First-principles data

C3H5NS2 [P-1] (at 6 GPa) was studied in r²SCAN+D3(BJ), where its mean electron mass equals 1.87 m_e.
Within HSE06+BSE, Sr$_{2}$AgO$_{2}$I [R$\bar{3}$m, no. 166] (on the lattice of Sr2AgO2Br) is found to have a binding energy of the lowest direct exciton of 0.789 eV, an energy of the lowest bright exciton of 3.122 eV, an onset of strong absorption (10 per μm) of 3.326 eV, a reflectance at 589 nm of 15.72 % and a refractive index at 589 nm of 2.314.
Within DFT (PBEsol), Hg4GeSTe4 [I4mm] (on the lattice of Pb4GeSTe4) is found to have a density of states within about 0.2 eV of the Fermi level of 0.530 states/eV per atom.
IrAuS$_{4}$ [P2/m, no. 10] (+1.5% biaxial strain in the (001) plane) was studied in r2SCAN meta-GGA (remark: doubtful), where its mean electron mass equals 0.50 m_e.
Within vdW-DF2, Zn$_{6}$NPBi$_{2}$ [Fm$\bar{3}$m, no. 225] is found to have a volume of 21.5 Å³/atom.
Within HSE06 hybrid DFT, Sr$_{2}$ScIn$_{3}$O$_{8}$ [R$\bar{3}$m, no. 166] (on the lattice of Sr2In3GaO8) is found to have a calculated smallest direct gap of 3.719 eV.
Within PET-OMat-S (machine-learned potential), CrNi$_{3}$ [Pmmn, no. 59] (remark: without LO-TO splitting) is found to have a top optical phonon of 293 cm-1.
Within PET-MAD-S 1.6 (machine-learned potential), HfPtGe [Pnma, no. 62] is found to have a bulk modulus of 166 GPa.
Within r2SCAN meta-GGA, a sheet of CrSe2 (remark: not the ground state) is found to have a lowest optical phonon at the zone centre (negative if imaginary) of 138.4 cm⁻¹.
L12 Pt$_{3}$Sn [Pm$\bar{3}$m, no. 221] (+2% uniaxial strain along [111], other dimensions held) was studied in HSE06 hybrid DFT, where its density of states within about 0.2 eV of the Fermi level equals 0.222 states/eV per atom, its mean Fermi velocity equals 3.784 10⁵ m/s, its energy relative to the unstrained cell equals 6.606 meV/atom and its uniaxial stress, positive in tension equals 6.334 GPa.
Within r2SCAN meta-GGA, YbMn2Pb2 [I4/mmm] (remark: not the ground state; doubtful: it relaxed to a cell whose proportions differ from the given one's by over 8%; 4f moments left out) is found to have a net moment of 1.63 μB/atom.
Within MACE-MPA-0+D3(BJ) (machine-learned potential), scandium sesquioxide [P6$_{3}$/mmc, no. 194] is found to have an elastic constant C44 of 84.48 GPa, a Poisson's ratio (Hill average) of 0.315, a longitudinal speed of sound in a polycrystal of 8.382 km/s, a transverse speed of sound in a polycrystal of 4.356 km/s and an elastic Debye temperature of 628.7 K. Measurements on Sc2O3 (Ia-3) find a Poisson's ratio of 0.288 (polycrystal, 99.8% dense, ultrasonic pulse-echo), a longitudinal speed of sound of 8.803 km/s (polycrystal, 99.8% dense, ultrasonic pulse-echo) and a transverse speed of sound of 4.8 km/s (at room temperature, by ultrasonic pulse-echo, on a polycrystal).
Within PBEsol+DMFT, LaCrH$_{6}$ [R$\bar{3}$m, no. 166] (remark: not the ground state) is found to have a largest lasting moment of a d shell in the paramagnet of 3.179 μB and a largest instantaneous moment of a d shell of 3.373 μB.
BiAlF$_{6}$ [R$\bar{3}$, no. 148] was studied in DFT (PBEsol), where its calculated band gap equals 5.47 eV.
Within r2SCAN meta-GGA, Gd2S3-type yttrium sesquioxide (-0.8% biaxial strain in the (001) plane) is found to have a longest distance from O to its first shell of neighbours of 2.714 Å and a strain normal to the (001) plane of 0.819 %.
sodium tetrathioarsenate [I$\bar{4}$2m, no. 121] was studied in PET-OMAD-S (machine-learned potential) (remark: doubtful: it relaxed to a cell whose proportions differ from the given one's by over 8%), where its lowest optical phonon at the zone centre (negative if imaginary) equals 59.72 cm⁻¹.
Within r2SCAN meta-GGA, Pd2Pt3Ni2 [I4mm] is found to have a density of states within about 0.2 eV of the Fermi level of 1.163 states/eV per atom, a spin polarisation near the Fermi level of -41.15 % and a largest spin moment on one atom of 0.840 μB.
Within PET-OMat-S (machine-learned potential), TiPtNi2Si4 [Pm] (remark: without LO-TO splitting) is found to have a top optical phonon of 396 cm-1.
FeRu$_{7}$ [Fm$\bar{3}$m, no. 225] was studied in r2SCAN meta-GGA, where its volume equals 13.4 Å³/atom.
Within LAK, CdCN2 [P63/mmc] (remark: doubtful) is found to have a hole mass (harmonic mean over directions) of 1.258 m_e.
Al$_{5}$NAs$_{2}$Sb$_{2}$ [R3m, no. 160] was studied in rVV10, where its energy of formation equals -0.22 eV/atom.
B$_{3}$AlP$_{4}$ [Amm2, no. 38] was studied in r2SCAN meta-GGA, where its bulk modulus equals 134 GPa.
Within OFR2, Hf$_{3}$Mn$_{2}$Ag [P4/mmm, no. 123] is found to have a density of states within about 0.2 eV of the Fermi level of 0.711 states/eV per atom.
Within r2SCAN meta-GGA, CsTlVF$_{2}$Br$_{4}$ [I$\bar{4}$m2, no. 119] is found to have a volume of 30.3 Å³/atom.
Within DFT (PBEsol), dinickel silicide [Fm$\bar{3}$m, no. 225] is found to have a volume of 12.1 Å³/atom. When Ni2Si (P63/mmc) is measured, the volume is 10.22 Å³/atom (diffraction).
Within SevenNet-l3i5 (machine-learned potential), YTiCl6 [Fm-3m] is found to have a shear modulus (Hill average) of 17.58 GPa, a Young's modulus (Hill average) of 45.81 GPa, an elastic constant C11 of 94.45 GPa, an elastic constant C12 of 10.79 GPa, an elastic constant C44 of 8.96 GPa and a Poisson's ratio (Hill average) of 0.303.
AuHSe [P$\bar{1}$, no. 2] was studied in BEEF-vdW, where its volume equals 22.8 Å³/atom.
gamma-TeO2 [P212121] (+2% uniaxial strain along [001]) was studied in DFT (PBEsol), where its onset of strong absorption (10 per μm) equals 3.302 eV, its reflectance at 589 nm equals 19.91 %, its refractive index at 589 nm equals 2.611, its extinction coefficient at 589 nm equals 0.000, its refractive index at 193 nm equals 1.980 and its extinction coefficient at 193 nm equals 1.658. Experiment gives unstrained TeO2 (P41212) a refractive index of 2.26 (at 633 nm).
Within HSE06 hybrid DFT, Cr$_{5}$Al$_{2}$CN$_{2}$ [R$\bar{3}$m, no. 166] (no spin) is found to have a calculated band gap of 0.00 eV.
Within PET-OMat-S (machine-learned potential), VRuPd$_{2}$ [P4/mmm, no. 123] (on the lattice of VRuCo2) is found to have a bulk modulus of 519 GPa.
Within r2SCAN meta-GGA, ZrIrAs [P4/nmm, no. 129] is found to have a density of states within about 0.2 eV of the Fermi level of 0.562 states/eV per atom.
Within r2SCAN meta-GGA, CsRbAgAs [P2$_{1}$/m, no. 11] (on the lattice of CsRbAgSb) is found to have a calculated band gap of 0.98 eV.